DFT results

RuPtAgTa (F-43m, #216) by PET-OMAD-S (machine-learned potential) -> formation enthalpy -0.10 eV/atom
ordered Hf0.75Zr0.25N (P-6m2, #187) by PBE+SOC (remark: doubtful: it includes the strain energy of another functional's geometry) -> formation enthalpy -1.71 eV/atom
B2 AlIr (Pm-3m) by PET-OMAD-S (machine-learned potential) -> formation enthalpy -0.92 eV/atom [observed: formation enthalpy -185 kJ/mol (give or take 0.018, by direct synthesis calorimetry)]
Al3AsSb2 (I-4m2) by r²SCAN+D3(BJ) (remark: doubtful: it includes the strain energy of another functional's geometry) -> formation enthalpy -0.31 eV/atom